{"compound": "Nb₈Ga", "space_group": "I4/mmm", "method": "r²SCAN", "atomic volume [Å³/atom]": 17.7}
{"compound": "Mn₂Li₅Ga", "space_group": "Pbam", "system": "at the lattice parameters of Mn₂Ag₅Ga", "method": "r²SCAN", "net magnetic moment μ [Bohr magnetons per atom]": 0.00}
{"compound": "Cs2RbInF6", "space_group": "Fm-3m", "method": "CAM-B3LYP", "theoretical electronic band gap [eV]": 10.61}
{"compound": "rhombohedral graphite (C)", "space_group": "R-3m", "system": "+1.2% uniaxial strain along [1-100]", "method": "GFN1-xTB (tight binding)", "atomic volume [Å³/atom]": 8.6, "lab value": "unstrained C (R-3m): volume = 8.74 Å³/atom (diffraction)"}
{"compound": "BaNiO₂", "space_group": "Cmcm", "system": "+2.4% equibiaxial strain in (100)", "method": "r2SCAN50", "theoretical electronic band gap [eV]": 6.68}
{"compound": "MgBeCd₄S₆", "space_group": "Cm", "method": "PBEsol", "hole effective mass (harmonic mean over directions) [m_e]": 0.478}
{"compound": "LuSc₅Se₄Te₄", "space_group": "P-1", "method": "PBEsol", "heat of formation [eV per atom]": -1.49}
{"compound": "TiMnSe₈", "space_group": "P422", "method": "LDA", "bulk modulus K [GPa]": 59}
{"compound": "carbon dioxide", "space_group": "R-3m", "method": "SevenNet-0+D3(BJ) (machine-learned potential)", "atomic volume [Å³/atom]": 14.3, "lab value": "CO2 (Pa-3): volume = 14.82 Å³/atom (150 K, diffraction)"}
{"compound": "GaAl₅As₄Sb₂", "space_group": "P3m1", "system": "under +3.6% shear between [0001] and [1-100]", "method": "HSE06", "theoretical lowest direct band-gap energy E_dir [eV]": 0.566, "strain energy per atom [meV per atom]": 3.208, "τ [GPa]": 1.137}
{"compound": "TaPd₇", "space_group": "C2/m", "method": "SevenNet-l3i5 (machine-learned potential)", "remark": "without LO-TO splitting", "maximum zone-center phonon frequency (no LO-TO splitting) [cm-1]": 187}
{"compound": "RbAuC₂", "space_group": "P4/mmm", "method": "HSE06", "theoretical electronic band gap [eV]": 3.11}